Q: What does PET-OMat-S (machine-learned potential) give for Ge5Se2Te3 [R-3m] (at 1.5 GPa)?
A: The volume per atom is 24.6 A^3/atom.

Task: estimate the GGA-PBE result for B2 CoFe [#221].
Answer: N(E) within ~0.2 eV of EF 0.719 states/eV per atom, near-EF spin polarization -61.63 %, GH 92.31 GPa, Hill Young's modulus EH 238.6 GPa, second-order elastic constant C11 265.2 GPa and second-order elastic constant C12 155.0 GPa

Q: What does GGA-PBEsol give for a nanosheet of LiSbSeTe?
A: The CBM depth below vacuum is 4.25 eV.

Q: What does rVV10 give for trigonal BiGaGe2Te5 [#156]?
A: The crystal density is 6.423 g/cc, the nearest-neighbor distance averaged over all atoms is 2.983 Å, the a is 4.303 Å, the c is 17.12 Å and the average distance from the Bi site to its 6 nearest neighbors is 3.196 Å.

Q: What does RPBE give for tetragonal titanium dioxide (TiO2) [#137] (at a pressure of 2 GPa)?
A: The calculated Eg (direct) is 2.538 eV.
Experimentally, TiO2 (anatase, I41/amd) at ambient pressure has a smallest direct gap of 3.98 eV (experiment quoted from earlier work).

Q: What does GGA-PBE give for cubic cobalt antimony sulfide (CoSbS) [#198] (uniaxial strain ∥ [001]: -1.5%)?
A: The me* is 3.26 m_e.

Q: What does r²SCAN give for orthorhombic Ba3O9PbTi2 [#65] (remark: doubtful)?
A: The mh* (harmonic average over directions) is 1.440 m_e.

Task: estimate the r²SCAN result for Nb2W2As3P5 [Cm].
Answer: a 8.873 Å, b 3.279 Å, c 13.46 Å, crystal density 7.960 g/cc, nearest-neighbor distance averaged over all atoms 2.478 Å and conventional unit-cell parameter β 96.20 degrees